Formula  Space group  Case  Method  Remark  Result  experiment
TaZrCGe  P-6m2  -  HSE06  -  enthalpy of formation -0.77 eV atom⁻¹  -
2H-Si  -  uniaxial [0001] strain of +1%  PET-MAD-S 1.6 (machine-learned potential)  -  cell volume per atom 20.4 A^3/atom  unstrained Si (Fd-3m): volume = 20.02 Å³/atom (298 K, diffraction)
Cd5HgS4Se2  P3m1  -  HSE06  -  calculated minimum direct band gap 1.392 eV  -
A15 Nb3Sn  Pm-3n  -1.6% uniaxial strain along [001]  r2SCAN-L  -  D(E) averaged from about 0.2 eV below to about 0.2 eV above E_F 1.311 states/eV per atom  -
In3Al2NSb4  R3m  -  HSE06  -  calculated energy gap 0.00 eV  -
AuBr  I41/amd  at the lattice parameters of AuCl  HSE06@PBE  -  calculated minimum direct band gap 1.767 eV  -
In6P3AsSb2  P3m1  -  r2SCAN  -  lowest optical-branch frequency at the BZ center (negative for an imaginary mode) 25.86 cm^-1; isotropic average of the lattice thermal conductivity tensor at 300 K 10.83 W/(m K); in-plane (⊥ c) lattice thermal conductivity at 300 K 12.52 W/(m K); mean phonon thermal conductivity κ_ph at 300 K, excluding phonon-isotope scattering 10.87 W/(m K)  -
Pd5Au2Cu  I4/mmm  -  PBEsol  doubtful  D(E) averaged from about 0.2 eV below to about 0.2 eV above E_F 0.938 states/eV per atom  -
CaGeO3  R-3  -  r2SCAN+rVV10  -  enthalpy of formation -2.52 eV atom⁻¹  CaGeO3 (P-1): formation enthalpy = -1280 kJ/mol (298 K, thermochemical tables)
Nb2Te  P4/nmm  -  PBEsol+DMFT  -  largest persistent d-electron local moment in the paramagnet 0.117 μB; largest instantaneous d-electron local moment 1.755 μB; quasiparticle mass renormalisation 1.108  -
Rb2NaRhI4Br2  C2/m  under 4 GPa pressure  r2SCAN  -  cell volume per atom 30.8 A^3/atom  -
CsK2InCl6  R3  -  SG4  -  conduction-band effective mass 0.84 m_e  -
LaCuGa2Al  Imm2  on the lattice of LaPtGa2Al  HSE06  -  D(E) averaged from about 0.2 eV below to about 0.2 eV above E_F 0.238 states/eV per atom  -
L12 Ni3Fe  -  (001)-plane biaxial strain: +1.2%  optB88-vdW  -  cell volume per atom 11.1 A^3/atom  unstrained Ni3Fe (Pm-3m): volume = 11.14 Å³/atom (diffraction)
La2Ni3P4  P-4m2  -  PET-OMat-S (machine-learned potential)  without LO-TO splitting  top zone-centre optical mode 333 cm^-1  -
Cu4Zn2Sn2Se7S  P1  under 4.5 GPa pressure  HSE06  -  calculated minimum direct band gap 0.911 eV  -
LaFe2In2B  P4/mmm  -  HSE06  -  enthalpy of formation 0.26 eV atom⁻¹  -
La5NaS8  I-4  -  r2SCAN  doubtful  reciprocal of the direction-averaged inverse hole effective mass 0.696 m_e  -
TaW3Ru2  Cmmm  at the lattice parameters of TaW3Ag2  MGGAC  -  D(E) averaged from about 0.2 eV below to about 0.2 eV above E_F 1.190 states/eV per atom  -
Be2SeTe  I-42d  (100)-plane biaxial strain: +0.75%  r2SCAN  -  lowest optical-branch frequency at the BZ center (negative for an imaginary mode) 116.5 cm^-1; average high-frequency dielectric constant 6.306; long-wavelength index of refraction (isotropic average) 2.511  -
Zr6Cr3Ir2Pt  Cmmm  -  AM05  doubtful: it includes the strain energy of another functional's geometry  enthalpy of formation -0.36 eV atom⁻¹  -
Au2AgZn  P4/mmm  under 9 GPa pressure  r2SCAN  -  lowest optical-branch frequency at the BZ center (negative for an imaginary mode) 73.51 cm^-1  -
Al2PAs  P-4m2  under 4 GPa pressure  r2SCAN  -  lowest optical-branch frequency at the BZ center (negative for an imaginary mode) 122.9 cm^-1; isotropic average of the lattice thermal conductivity tensor at 300 K 69.18 W/(m K); in-plane (⊥ c) lattice thermal conductivity at 300 K 72.69 W/(m K); c-axis κ_lat at 300 K 62.17 W/(m K); mean phonon thermal conductivity κ_ph at 300 K, excluding phonon-isotope scattering 69.18 W/(m K)  -
Na2ZnSiTe4  I-4  -  LDA  -  cell volume per atom 30.8 A^3/atom  -